compound & symmetry & theory & volume [Å³ per atom] & measured \\
\hline
Rh$_4$Ge$_3$As & Pm & r2SCAN & 15 & - \\
neodymium gold silicide (NdAu6Si2) & P4/mmm & r2SCAN & 18 & - \\
BaPb$_3$O$_4$ & P$\bar{6}$2c & HSE06 & 21 & - \\
NaAg$_3$O$_2$ & Ibam & r2SCAN & 16 & volume 16.00 Å³/atom (diffraction) \\
Sc$_2$Pt$_3$Al$_5$ & Cmc2$_1$ & r2SCAN & 17 & - \\
TaVCo$_4$ & F$\bar{4}$3m & r2SCAN & 12 & - \\
CuRh$_2$Te$_4$ & C2/m & r2SCAN & 22 & - \\
HfCuGa & P6$_3$/mmc & r2SCAN & 16 & - \\
Ba$_3$Sb$_2$P & P$\bar{6}$2m & HSE06 & 40 & - \\
Ti$_4$BN$_2$ & Cmcm & r2SCAN & 11 & - \\
In2AlP3 & I-4m2 & r2SCAN & 24 & - \\
hexagonal Be$_3$N$_2$ & - & r2SCANh & 7 & Be3N2 (Ia-3): volume 6.75 Å³/atom (diffraction) \\
Y$_4$Fe$_2$InGe$_4$ & C2/m & r2SCAN & 20 & - \\
Cu$_2$CdSiSe$_2$S$_2$ & C2 & HSE06 & 21 & - \\
Sc$_5$Al$_4$ & P6$_3$/mcm & PBEsol & 20 & - \\
chalcopyrite AgInS2 & I-42d & r2SCAN+rVV10 & 24 & volume 24.16 Å³/atom (diffraction) \\
ZnSnF$_6$ & R$\bar{3}$ & r2SCAN+U & 13 & volume 13.55 Å³/atom (diffraction) \\
Ba$_2$Zr$_7$O$_{16}$ & R$\bar{3}$ & r2SCAN+rVV10 & 13 & - \\
BaPd$_5$ & P6/mmm & r2SCAN & 19 & - \\
K$_2$AgP & Cmcm & HSE06 & 29 & volume 28.14 Å³/atom (diffraction) \\
Ca$_2$Zn & I4/mmm & vdW-DF3-opt2 & 29 & - \\
YLF (LiYF$_4$) & - & r2SCAN0 & 12 & volume 11.93 Å³/atom (diffraction) \\
AgMg$_2$GaTe$_4$ & I$\bar{4}$2m & r2SCAN & 32 & - \\
Na$_2$GeTeO$_6$ & P$\bar{3}$1c & r2SCAN & 12 & volume 11.96 Å³/atom (diffraction) \\
LiNiBO3 & P-6 & r2SCAN+U & 9 & - \\
ordered Sn$_{0.5}$Ge$_{0.5}$O$_2$ & I$\bar{4}$ & r2SCAN+rVV10 & 18 & - \\
CrPSe$_2$S$_2$ & C2/m & r2SCAN+rVV10 & 22 & - \\
MnCo$_5$ & P$\bar{3}$m1 & r2SCAN & 11 & - \\
HfZr$_2$N$_4$ & Cmcm & r2SCAN & 12 & - \\
CsMoBr6 & R-3m & r2SCAN+U+rVV10 & 33 & - \\
Sr$_3$CuMnO$_6$ & C2/c & r2SCAN+U & 13 & - \\
Ti3SiO8 & I-42m & r2SCAN & 9 & - \\